Calculated properties

compound & symmetry & expt. & functional & result \\
\hline
LiAlF4 & Cccm & - & DD-r2SCANH & calculated VBM–CBM gap 14.52 eV \\
cubic potassium hexachlorotellurate & - & volume = 28.96 Å³/atom (diffraction) & r2SCAN+rVV10 & mean atomic volume 28.1 Å^3/atom \\
CaGd2B6C3 & R-3m & - & DFT (r2SCAN) & compression modulus 142 GPa \\
orthorhombic Rb$_{2}$AgTaS$_{4}$ & Fddd & - & HSEsol & calculated VBM–CBM gap 3.47 eV \\
HgAuTeI & I212121 & - & r2SCAN+rVV10 & formation energy from the elements -0.14 eV per atom \\
triclinic K$_{2}$SbAs$_{3}$Te$_{2}$ & P-1 & - & r2SCAN+rVV10 & mass per unit volume 4.30 g cm⁻³; formation energy with respect to competing phases 26 meV per atom; cohesive energy (E$_{coh}$) 2.87 eV per atom \\
Nb$_{7}$Ni$_{6}$ mu phase & - & - & DFT (PBE) & compression modulus 198 GPa \\
KAgF4 & C2/m & - & hybrid DFT (HSE06) & calculated VBM–CBM gap 3.96 eV \\